First-principles data

- TlBiS2 in R-3m, at 1 GPa: PBE0@PBE computed smallest direct gap 1.300 eV [observed: TlBiS2 (R-3m) at ambient pressure: band gap 0.4 eV]
- In3AlGa2Sb6 in P31m: GGA-PBE lowest optical phonon at the zone centre (negative if imaginary) 35.05 cm⁻¹
- monoclinic PtCo4Si10 in C2/m, No. 12: MACE-MPA-0 (machine-learned potential) formation energy -0.48 eV per atom
- cubic thallium monofluoride in F-43m, No. 216: revPBE mean electron effective mass 0.58 electron masses
- orthorhombic manganese(II) selenate in Cmcm, No. 63, spins ferromagnetic: r2SCAN meta-GGA lattice constant a 5.574 Å, lattice constant b 8.352 Å, lattice constant c 6.773 Å, density 4.169 g/cm³, mean distance to the nearest neighbour 1.727 Å [observed: MnSeO4 (α, NiSO4 type, Cmcm): density 4.311 g/cm³ (X-ray density)]
- tetragonal MnLaSi in P4/nmm, No. 129: r2SCAN meta-GGA density of states within about 0.2 eV of the Fermi level 0.617 states/eV per atom, spin polarisation near the Fermi level -74.17 %, largest spin moment on one atom 2.225 μB [observed: ordered moment 3.27 μB (powder, for Mn, 1.4 K, neutron diffraction)]
- AlBAs2 in R3m, +3% uniaxial strain along [0001]: PET-OMAD-S (machine-learned potential) lowest optical phonon at the zone centre (negative if imaginary) 75.73 cm⁻¹
- alpha-diiron trioxide in R-3c, No. 167, spins alternating (10-10) planes: r2SCAN meta-GGA net magnetic moment 0.00 μB per atom [observed: Fe2O3 (α (hematite), R-3c): saturation moment per atom 0.002 μB (in a saturating field, along perpendicular to [111], weak ferromagnetic moment of canted antiferromagnet)]
- tetragonal SnZrBa2O6 in P4/mmm, No. 123: GGA-PBE formation energy -2.75 eV per atom
- monoclinic AlGa5N6 in Cm, No. 8, -1.2% biaxial strain in the (001) plane: GGA-PBE longest distance from Al to its first shell of neighbours 1.913 Å, strain normal to the (001) plane 0.551 %
- trigonal Cu2SSe in P3m1, No. 156: rev-vdW-DF2 volume 18.4 Å³ per atom
- tetragonal AlFeLa2O6 in P4/mmm, No. 123: DFT-LDA lattice constant a 3.742 Å, lattice constant c 7.544 Å, density 7.177 g/cm³, mean distance to the nearest neighbour 2.025 Å
- cubic trilithium bismuthide in Fm-3m, No. 225, at 2 GPa: GGA-PBEsol lattice constant a 6.515 Å, density 5.519 g/cm³, mean distance to the nearest neighbour 2.821 Å, mean distance from the Li site to its 8 nearest neighbours 2.821 Å [observed: Li3Bi (Fm-3m) at ambient pressure: density 5.03 g/cm³ (X-ray density); Li3Bi (cubic BiF3 type, Fm-3m) at ambient pressure: a = 6.721 Å]
- hexagonal AlZr4Ge in P-6m2, No. 187: rSCAN density of states within about 0.2 eV of the Fermi level 0.724 states/eV per atom
- trigonal SnTiS4 in P-3m1, No. 164, -0.8% biaxial strain in the (0001) plane: PBE+D3(BJ) strain normal to the (0001) plane 0.497 %
- rhombohedral TaScC2 in R-3m, No. 166, -0.8% biaxial strain in the (0001) plane: GGA-PBE volume 11.6 Å³ per atom